Within PBEsol, WTiO₄ (Pnc2, No. 30) is found to have a volume of 11 Å³/atom.
Cu₂ZnSnO₄ (P3̄m1, No. 164) (biaxially strained by -1.6% in the (0001) plane) was studied in rigid-ion Morse (force field), where its volume equals 13 Å³/atom.
SnGe3Se4 (Pm) was studied in GW (G0W0 from PBE), where its theoretical band gap equals 0.8 eV.
rutile CoF₂ was studied in PBE, where its largest spin moment on one atom equals 2.590 μB. In experiments on it, the ordered moment is 2.57 μB (for Co, at a low temperature).